Calculated properties

crystal  symmetry  system  method  remark  result  measured
monoclinic ordered SnS0.5Se1.5  Pc  ultrathin sheet, 2 layers  r2SCAN+D3(BJ)  -  theoretical E_gap 1.17 eV  -
monoclinic ordered ZnS0.5Se0.5  Cm  -  PET-OMAD-S (machine-learned potential)  -  atomic volume 20.7 Å^3/atom  -
monoclinic Li2VO3  Cc  (010) slab, 8.5 Å film  PBE  -  maximum local spin moment 1.329 μ_B  -
ZrHfTi2O8  P2  -  PBE+U  -  mixing enthalpy with respect to C222 ZrTi3O8 and C222 ZrHf3O8 7.711 meV atom⁻¹  -
monoclinic GeSb2SeTe3  Cm  -  LDA  doubtful: the gap is so narrow that the bands may be inverted  average electron effective mass 0.13 mₑ  -
monoclinic gallium oxide  -  -  PBEsol  -  atomic volume 10.6 Å^3/atom  volume 10.44 Å³/atom (273 K, diffraction)
orthorhombic TaWN2  Pmm2  neutral Ta-site vacancy (V_Ta) (site 2 of 2), 24-atom cell, from the pure elements  MACE-MPA-0 (machine-learned potential)  -  E_f 1.44 eV  -
Na3PSe4  P-421c  (001) surface, 11.2 Å film  PBE  -  ionization energy 5.46 eV  -
Sn4SeS3  Pm  sheet, 1 layer  rev-vdW-DF2  -  theoretical minimum direct band gap 1.124 eV  SnS0.75Se0.25 (alloy, orthorhombic, Pnma): smallest direct gap 1.2 eV (film, UV-Vis transmission)
tetragonal TiCrN2  P4/mmm  (110) slab, 4.2 Å film  PBEsol  -  magnetic moment 0.50 Bohr magnetons per atom  -
HfPt2Se5Te  Cm  -  PBE+D3(BJ)  -  formation energy per atom -0.59 eV per atom  -
Zr10Al6O  P-31m  -  PBE  -  density of states within about 0.4 eV of the Fermi energy 0.880 states/eV per atom  -
rhombohedral MgZnSnGeO6  R3  -  PBEsol  -  lattice parameter a 5.136 Å; c 13.88 Å  -
double perovskite BYNO  -  (110) slab, 11.9 Å film  PBEsol  -  ionization energy 5.28 eV  -
monoclinic Co3Pd4  C2/m  (100) slab, 10.5 Å film  EAM (force field)  -  surface energy σ 1.84 J m-2  -
cubic Zr4Co7Ge6  Im-3m  Ta substituting for Zr (Ta_Zr), 1 in 8  rev-vdW-DF2  -  density of states within about 0.4 eV of the Fermi energy 0.590 states/eV per atom  -